{"compound": "LaSO", "space_group": "Cmce", "system": "-0.75% biaxial strain in the (001) plane", "method": "PBEsol", "atomic volume [Å^3/atom]": 18.7, "experiment": "unstrained LaSO (Cmce): volume 19.43 Å³/atom (diffraction)"}
{"compound": "RuNi", "space_group": "R-3m, rhombohedral", "system": "+1.6% biaxial strain in the (0001) plane", "method": "SCAN", "near-Fermi-level density of states (DOS, window half-width ≈ 0.2 eV) [states/eV per atom]": 1.086, "⟨vF⟩ [10⁵ m/s]": 4.445}
{"compound": "CoPdNi2Ge4", "space_group": "Pm, monoclinic", "method": "PET-OMat-S (machine-learned potential)", "lowest ω_opt(Γ) (< 0 if imaginary) [cm^-1]": 96.53}
{"compound": "TaVH", "space_group": "Cm, monoclinic", "system": "-1% biaxial strain in the (001) plane", "method": "PBEsol", "near-Fermi-level density of states (DOS, window half-width ≈ 0.2 eV) [states/eV per atom]": 0.615, "⟨vF⟩ [10⁵ m/s]": 4.450, "strain energy per atom [meV per atom]": 1.500, "average in-plane stress (tensile positive) [GPa]": -2.337}
{"compound": "PbGeS2", "space_group": "Pmc21, orthorhombic", "method": "GW (G₀W₀@PBE)", "theoretical VBM–CBM gap [eV]": 1.22}
{"compound": "NaNbSe2", "space_group": "P63/mmc, hexagonal", "system": "+1.2% biaxial strain in the (0001) plane", "method": "MACE-MPA-0 (machine-learned potential)", "remark": "without LO-TO splitting", "ω_max(Γ) [cm^-1]": 269}
{"compound": "RuAl", "space_group": "P-6m2", "method": "PBE", "lowest ω_opt(Γ) (< 0 if imaginary) [cm^-1]": 228.8}
{"compound": "ordered Sn0.25Si0.75O2", "space_group": "P2/m, monoclinic", "system": "+1.5% uniaxial strain along [001]", "method": "vdW-DF", "directional harmonic mean hole mass ⟨1/mh*⟩⁻¹ [mₑ]": 1.488}
{"compound": "EuGe2", "space_group": "P6/mmm, hexagonal", "system": "+3% biaxial strain in the (0001) plane", "method": "PBE", "⟨vF⟩ [10⁵ m/s]": 5.997, "maximum site-projected spin moment [μ_B]": 7.013}
{"compound": "PdAl2", "space_group": "Fm-3m, cubic", "method": "rev-vdW-DF2", "remark": "without LO-TO splitting", "ω_max(Γ) [cm^-1]": 276}
{"compound": "SnPtS4", "space_group": "C2/m, monoclinic", "system": "+1.5% uniaxial strain along [001]", "method": "PET-OMat-S+D3(BJ) (machine-learned potential)", "atomic volume [Å^3/atom]": 20.8}
{"compound": "ScLu2AlO6", "space_group": "P-6m2, hexagonal", "method": "PBEsol", "directional harmonic mean hole mass ⟨1/mh*⟩⁻¹ [mₑ]": 1.546}
{"compound": "NiAsO3", "space_group": "R3c", "method": "PBEsol", "remark": "not the ground state", "enthalpy of formation [eV atom⁻¹]": -0.92}
{"compound": "Ta", "space_group": "Im-3m, cubic", "method": "PBEsol", "atomic volume [Å^3/atom]": 17.7, "experiment": "volume 18.01 Å³/atom (diffraction)"}
{"compound": "MgCoO2", "space_group": "P3m1, trigonal", "method": "MACE-MPA-0 (machine-learned potential)", "remark": "not the ground state", "atomic volume [Å^3/atom]": 12.3}
{"compound": "KCdCl3", "space_group": "Pm-3m", "method": "GW (G₀W₀@LDA)", "theoretical VBM–CBM gap [eV]": 3.77}
{"compound": "MgPbCl2Br2", "space_group": "Cm, monoclinic", "method": "PBE+D3(BJ)", "density ρ [g cm⁻³]": 4.484, "mean nearest-neighbour distance [Å]": 2.646, "lattice constant a [Å]": 12.31, "b-axis lattice constant [Å]": 3.956, "c [Å]": 7.230, "β (conventional cell) [deg]": 103.6}
{"compound": "InGe2SbS5", "system": "sheet, +1.2% biaxial strain in its plane", "method": "r²SCAN", "remark": "doubtful", "electron affinity (EA) [eV]": 4.68}
{"compound": "CaZn2S2Se", "space_group": "P3m1, trigonal", "method": "PBEsol", "lowest ω_opt(Γ) (< 0 if imaginary) [cm^-1]": 28.12, "mean clamped-ion dielectric constant": 5.723, "long-wavelength index of refraction (isotropic average)": 2.392}
{"compound": "Ba2ZrSnO6", "space_group": "P4/mmm", "method": "SevenNet-l3i5 (machine-learned potential)", "polycrystalline shear modulus in the Voigt-Reuss-Hill approximation [GPa]": 89.26, "polycrystalline Young's modulus (Hill) [GPa]": 222.3, "C11 [GPa]": 274.2, "C12 [GPa]": 77.69, "C13 [GPa]": 81.66, "C33 [GPa]": 279.0}
{"compound": "ordered MnP0.5As0.5", "space_group": "Pmc21, orthorhombic", "system": "-1.5% biaxial strain in the (001) plane", "method": "PBE", "largest As–ligand distance in the first coordination shell [Å]": 2.428, "strain along the (001) plane normal [%]": 1.067}
{"compound": "ordered SrZr0.5Ti0.5O3", "space_group": "Pmm2, orthorhombic", "method": "PBE", "enthalpy of formation [eV atom⁻¹]": -3.18}
{"compound": "ZrSi5N8", "space_group": "F-43m", "method": "GFN1-xTB (tight binding)", "atomic volume [Å^3/atom]": 9.6}
{"compound": "C49 ZrSi2", "system": "+3.6% biaxial strain in the (001) plane", "method": "PBE", "near-Fermi-level density of states (DOS, window half-width ≈ 0.2 eV) [states/eV per atom]": 0.293, "strain energy per atom [meV per atom]": 31.29, "average in-plane stress (tensile positive) [GPa]": 7.665}